{"compound": "TiCo6Al6", "space_group": "P6/mmm", "method": "PBEsol", "DOS within ~0.4 eV of EF [states/eV per atom]": 1.108, "spin polarization near EF [%]": -20.80, "highest spin moment of any atom [Bohr magnetons]": 0.295}
{"compound": "In3GaAl2N6", "space_group": "P3m1", "system": "+1.5% biaxial strain in the (10-10) plane", "method": "LDA", "remark": "doubtful: the gap is so narrow that the bands may be crossed or inverted", "calculated bandgap energy [eV]": 0.13}
{"compound": "barium aluminum tantalate (Ba2AlTaO6)", "space_group": "P4/mmm", "method": "GW (G0W0@PBE)", "calculated bandgap energy [eV]": 2.44}
{"compound": "lithium hexafluoromanganate(IV) (Li2MnF6)", "space_group": "P-3m1", "method": "PBEsol", "unit-cell parameter a [Å]": 8.496, "c lattice constant [Å]": 4.379, "crystal density [g/cm3]": 3.326, "nearest-neighbor distance averaged over all atoms [Å]": 1.854, "minimum first-shell coordination distance d_min of Li [Å]": 1.979, "longest Li–neighbour distance in the first coordination sphere [Å]": 2.082, "measured": "a = 8.42, c = 4.59 Å (diffraction)"}
{"compound": "TiSSe", "system": "sheet", "method": "PBEsol", "remark": "doubtful", "electron work function [eV]": 5.50}
{"compound": "Au3TaSe2Te2", "space_group": "Cmm2", "method": "PBEsol", "polycrystalline shear wave velocity [km/s]": 1.434, "θD^el [K]": 155.9}
{"compound": "zinc blende mercury(II) selenide", "system": "+4.5% biaxial strain in the (001) plane", "method": "PBE", "lowest optical phonon frequency at Γ (imaginary shown as negative) [cm-1]": 100.9}
{"compound": "AlSn2VO8", "space_group": "I-4", "method": "HSE06", "calculated bandgap energy [eV]": 2.81}